First-principles data

In2Al3AsP4 (R3m), under biaxial strain of -1.6% in the (0001) plane; HSE06; electron effective mass m* 0.33 m_0
Ge2H4O2SSe (Pc), at 1 GPa; r2SCAN+D3(BJ); electron effective mass m* 0.81 m_0
Cs2AgBiBr6 (Fm-3m), +2% biaxial strain in the (111) plane; HSE06@PBE; calculated energy band gap 2.03 eV [expt.: Cs2AgBiBr6 (double perovskite, Fm-3m): band gap 2.19 eV (earlier high-pressure experiment)]
Pt5NiPdSi2 (I-4m2); PET-MAD-S 1.6 (machine-learned potential); cell volume per atom 15.9 Å³/atom